DFT results

1. ε-dititanium nitride [P42/mnm], (001) face, 6.0 Å film: rVV10 work function 3.5 eV
2. Fe2Co5, (100) film, about 8 Å thick ({310} on the underlying cubic axes): DFT (r2SCAN) work function 4.2 eV
3. AgCu4Al5 [Cm], (010) face, 4.1 Å film: DFT (r2SCAN) work function 4.6 eV
4. LuS [P63/mmc], (10-10) surface, 15.7 Å film: DFT-PBEsol work function 3.7 eV
5. NiCu6 [C2/m], (100) face, 8.4 Å film: MS2 work function 4.6 eV
6. niobium monoarsenide [I41md], (100) face, 6.9 Å film: DFT-PBE work function 4.6 eV
7. TiPdSi2 [P21/m], (010) face, 5.3 Å film: DFT-PBEsol work function 4.5 eV
8. Ni3Al4 [C2/m], (001) face, 9.1 Å film: DFT-PBE work function 4.4 eV
9. sodium iron arsenide [P4/nmm], (100) face, 5.9 Å film: DFT-PBE (remark: doubtful) work function 3.2 eV; vs lab value: NaFeAs (P4/nmm): work function = 2.45 eV (on the (001) face, by laser photoemission, on a cleaved crystal)
10. Cu3Al2, (001) film, about 8 Å thick ({210} on the underlying cubic axes), with Zn for the outermost Al: DFT-PBEsol work function 4.3 eV
11. Co2Cu3 [Immm], (001) face, 18.4 Å film: DFT-PBEsol work function 4.8 eV
12. 3R-niobium(IV) sulfide [R3m], 2D sheet, 2 layers: DFT (LDA) work function 6.4 eV
13. 1T-titanium(IV) selenide, 2D sheet, 5 layers: SCAN work function 5.5 eV
14. Hf4C3N [R-3m], (11-20) surface, 4.9 Å film: DFT (LDA) work function 3.9 eV
15. RuCoSi2 [P21], (001) face, 4.6 Å film: DFT-PBEsol work function 4.7 eV
16. TiTaSiGe [Cm], (010) face, 7.1 Å film: DFT-PBEsol work function 4.3 eV